Simulation summary

* AlAsSiSe (space group P3m1): PET-MAD-S 1.6+D3(BJ) (machine-learned potential) cell volume per atom 23.6 Å3/atom
* CuAu-ordered GaAlN2 (space group P-4m2), at 5 GPa: PET-MAD-S 1.6 (machine-learned potential) cell volume per atom 10.6 Å3/atom
* Cu2Zn3 (space group R-3m): PET-MAD-S 1.6 (machine-learned potential) cell volume per atom 12.7 Å3/atom
* Ta2Ti3Ir (space group R-3m): MACE-MPA-0 (machine-learned potential) cell volume per atom 16.7 Å3/atom
* Sr2TeBr2 (space group R-3m): r2SCAN+D3(BJ) cell volume per atom 37.0 Å3/atom
* Pt4Zn6LiAu (space group I4/mmm): HSE12s cell volume per atom 14.5 Å3/atom
* InB3As2Sb2 (space group C2): DFT-HSE06 cell volume per atom 18.9 Å3/atom
* cubic SrCl2: DFT-r2SCAN cell volume per atom 28.5 Å3/atom; vs experimental value: volume 28.30 Å³/atom (diffraction)
* SrPd (space group R-3m): DFT-r2SCAN cell volume per atom 34.1 Å3/atom
* NaGeCl3 (space group R3c): GAM cell volume per atom 30.4 Å3/atom
* Pb4Se3Te (space group R-3m): DFT-HSE06 cell volume per atom 30.6 Å3/atom
* BaZrO3 (space group I4/mcm): DFT-PBEsol cell volume per atom 14.6 Å3/atom; vs experimental value: BaZrO3 (Pm-3m): volume 14.73 Å³/atom (diffraction)
* CaAuZn2 (space group R3m): MS0 cell volume per atom 21.2 Å3/atom
* Cd4S3Se (space group Amm2): DFT-r2SCAN cell volume per atom 26.2 Å3/atom
* In2BiTe (space group R-3m): DFT (LDA) cell volume per atom 28.8 Å3/atom
* PbGeTe4 (space group I422): DFT-PBEsol cell volume per atom 29.7 Å3/atom
* NaMgPO4 (space group I-4), at a pressure of 20 GPa: PET-OMat-S (machine-learned potential) cell volume per atom 11.3 Å3/atom; vs experimental value: NaMgPO4 (P212121) at ambient pressure: volume 10.93 Å³/atom (293 K, diffraction)
* Zr3Te2Se (space group R32): DFT-r2SCAN cell volume per atom 22.9 Å3/atom
* In4N3P (space group P-43m): r2SCAN+D3(BJ)-ATM cell volume per atom 17.7 Å3/atom
* BaOsRuO6 (space group P312): MACE-MPA-0 (machine-learned potential) cell volume per atom 15.7 Å3/atom
* CsRbCaCl2Br2 (space group I4mm): DFT-PBEsol cell volume per atom 35.3 Å3/atom
* CaPtGe (space group Imm2), at a pressure of 1.5 GPa: SevenNet-0 (machine-learned potential) cell volume per atom 20.0 Å3/atom; vs experimental value: CaPtGe (Pnma) at ambient pressure: volume 19.59 Å³/atom (diffraction)
* Si2Te (space group Cmcm), at 4 GPa: r2SCAN+rVV10 cell volume per atom 23.8 Å3/atom
* MgZn3Se4 (space group R3m): HISS+SOC cell volume per atom 23.5 Å3/atom
* CoNi3 (space group I4/mmm): EAM (force field) cell volume per atom 11.0 Å3/atom
* PdNiAuSn (space group I-4m2): rev-vdW-DF2 cell volume per atom 15.9 Å3/atom
* VIr3 (space group Pm-3m): SCAN cell volume per atom 13.3 Å3/atom; vs experimental value: volume 13.85 Å³/atom (diffraction)
* Ag2HgSnS2Se2 (space group Fmm2), (001) biaxial strain, ε = +1.2%: DFT-r2SCAN cell volume per atom 26.6 Å3/atom
* BaCaZn2Si2 (space group P-3m1): DFT-HSE06 cell volume per atom 24.0 Å3/atom
* Pt2CuAl (space group I4/mmm): HISS cell volume per atom 13.7 Å3/atom
* Mn2CSb (space group P63/mmc): DFT-PBEsol cell volume per atom 12.7 Å3/atom
* Sc2RhPd (space group P4/mmm): DFT (LDA) cell volume per atom 16.3 Å3/atom